Simulation summary

Task: estimate the PBEsol result for MgCoO2 (Pmc21).
Answer: volume per atom 11.6 Å3/atom

Task: estimate the PET-OMat-S+D3(BJ) (machine-learned potential) result for MgSe2O5 (C2/c) (-1.2% uniaxial strain along [001]).
Answer: volume per atom 13.3 Å3/atom

Task: estimate the SevenNet-0 (machine-learned potential) result for AuSbTe2 (P3m1).
Answer: volume per atom 36.5 Å3/atom

Q: What does rigid-ion Morse (force field) give for ordered Mg0.75Zn0.25O (C2/m) (C2/m-ordered, unlike-pair fraction 46%)?
A: The volume per atom is 9.4 Å3/atom.

Task: estimate the rigid-ion Morse (force field) result for Sc2O3 (scandium sesquioxide) (R-3).
Answer: volume per atom 12.4 Å3/atom
In the lab, Sc2O3 (Ia-3) shows a volume of 11.96 Å³/atom (diffraction).

Q: What does PBE give for the barium lead tin oxide Ba2PbSn3O9 (P4/mmm) (pressurized to 7.5 GPa)?
A: The volume per atom is 13.7 Å3/atom.

Q: What does PBEsol give for the yttrium nickel iodide Y6NiI10 (P-1) (+0.75% strain applied along the [001] axis)?
A: The volume per atom is 35.6 Å3/atom.
Experimentally, unstrained Y6NiI10 (P-1) has a volume of 36.06 Å³/atom (293 K, diffraction).

Task: estimate the GFN1-xTB (tight binding) result for 2H-elemental silicon.
Answer: volume per atom 22.0 Å3/atom
Experiment gives Si (Fd-3m) a volume of 20.02 Å³/atom (298 K, diffraction).

Task: estimate the PET-OMat-S (machine-learned potential) result for ordered NaSbTe0.5Se1.5 (Pm) ((001) biaxial strain, ε = -1%).
Answer: volume per atom 27.7 Å3/atom

Task: estimate the PET-OMAD-S (machine-learned potential) result for the scandium zinc thallium carbide ScZnTlC2 (P-4m2) (pressurized to 15 GPa).
Answer: volume per atom 14.1 Å3/atom

Q: What does PET-OMat-S (machine-learned potential) give for the lithium manganese vanadium fluoride LiMnVF6 (P42nm) ((110) biaxial strain, ε = -2.25%)?
A: The volume per atom is 11.9 Å3/atom.
Measurements on unstrained LiMnVF6 (P42nm) find a volume of 11.72 Å³/atom (293 K, diffraction).

Q: What does AM05 give for 2H-carborundum (P63mc)?
A: The volume per atom is 10.5 Å3/atom.
Measurements on it find a volume of 10.34 Å³/atom (diffraction).